Simulation summary

crystal, symmetry, case, theory, result, lab value
AlAs2In2Sb, "P3m1, No. 156", under -1.6% of biaxial strain in the (0001) plane (on the ordered crystal's own axes), hybrid DFT (HSE06), calculated gap between filled and empty levels 0.198 eV, -
ordered Cd0.5Hg0.5S, "R3m, No. 160", "substitutional iodine on the sulfur site (next to 1 Cd and 3 Hg), 1 in 14", DFT (PBE), calculated gap between filled and empty levels 0.000 eV; calculated widest gap near the Fermi level 0.276 eV, -
SSe3SnTi, "P3m1, No. 156", "neutral interstitial hydrogen, 24-atom cell", PBE+D3(BJ), calculated gap between filled and empty levels 0.000 eV, -
MoSTe, P-3m1, "neutral Mo vacancy (next to 6 S), 36-atom cell", PBE+D3(BJ), calculated gap between filled and empty levels 0.000 eV, -
Ag3AsCa3P2, "P31m, No. 157", "neutral silver monovacancy, 27-atom cell", DFT (PBEsol), calculated gap between filled and empty levels 0.000 eV, -
half-Heusler BiLuNi, "F-43m, No. 216", -, DFT (r2SCAN), calculated gap between filled and empty levels 0.186 eV, -
Mo2Se3Te, P-3m1, "neutral Te vacancy, 36-atom cell", HSE06@PBE, calculated gap between filled and empty levels 0.699 eV, -
ordered Cd0.6Hg0.4Te, "Cm, No. 8", "substitutional bismuth on the cadmium site (site 3 of 3), 1 in 9", PBE+D3(BJ), calculated gap between filled and empty levels 0.000 eV, -
As4Ga3In2P, "I-4m2, No. 119", "substitutional selenium on the arsenic site (next to 2 Ga and 2 In), 25% Se", DFT (PBE), calculated gap between filled and empty levels 0.000 eV, -
ordered Mg0.25Zn0.75O, "P3m1, No. 156", "substitutional copper on the magnesium site, 1 in 4", hybrid DFT (HSE06), calculated gap between filled and empty levels 2.774 eV; net spin moment of the cell 1 μB; largest spin moment on one atom 0.780 μB, -
ordered MoS1.25Se0.75, "P3m1, No. 156", "substitutional bismuth on the molybdenum site (site 1 of 4), 1 in 12", DFT (r2SCAN), calculated gap between filled and empty levels 0.000 eV, -
AlP, "I-4m2, No. 119", "substitutional lead on the aluminum site, under -0.8% of biaxial strain in the (001) plane, 12.5% Pb", DFT (PBE), calculated gap between filled and empty levels 0.000 eV; calculated widest gap near the Fermi level 0.224 eV, "undoped AlP (F-43m): band gap 2.45 eV (300 K, indirect absorption edge)"